SnGeO4 (P-421m) by HSE06 → calculated band gap 2.84 eV
Mg2SSe (P3m1), (11-20) surface, 8.3 Å film by PBE+D3(BJ) → electron affinity (EA) 3.46 eV
In2GaAsSb2 (Pm), neutral Ga-on-As antisite (next to 4 In), 24-atom cell, from the pure elements by rSCAN (remark: doubtful: it includes the strain energy of another functional's geometry) → E_form 1.60 eV
Cu-Au compound CuAu (C2/m), (010) surface, 13.7 Å thick film by EAM (force field) → surface energy σ 1.45 J m-2
cadmium zinc oxide (CdZnO2) (Pmn21), (010) surface, 12.2 Å thick film by r2SCAN → workfunction 5.53 eV
PdTeSe (P3m1) by BLYP → electronic density of states near the Fermi level (within about 0.2 eV) 0.435 states/eV per atom, Fermi velocity averaged over the Fermi surface 5.795 10⁵ m/s
Fe-Co-Ni compound Fe3Co2Ni (P-3m1), (11-20) surface, 4.0 Å thick film by r2SCAN+rVV10 → magnetic moment 2.25 μ_B/atom
tantalum titanium carbide (Ta3TiC4) (C2/m) by PBEsol → lattice parameter a 10.34 Å, unit-cell edge length b 3.121 Å, c lattice constant 5.401 Å, lattice parameter β (conventional cell) 100.1 deg
Bi3SbAs2Se3Te6, 2D sheet by rVV10 (remark: doubtful) → ionisation energy 5.56 eV
α-PbF2 (Pnma) by PBEsol → mean atomic volume 15.7 A^3/atom [experimental value: volume 16.01 Å³/atom (diffraction)]
LaY (P-6m2) by SevenNet-l3i5 (machine-learned potential) → G_VRH 10.32 GPa, Hill-averaged Young's modulus 27.97 GPa, elastic modulus C11 43.98 GPa, elastic modulus C12 21.67 GPa, elastic modulus C13 26.70 GPa, elastic modulus C33 54.92 GPa
(100)-oriented SrAgSF surface (P4/nmm), 8.1 Å thick film by HSE06@PBE → ionisation energy 4.63 eV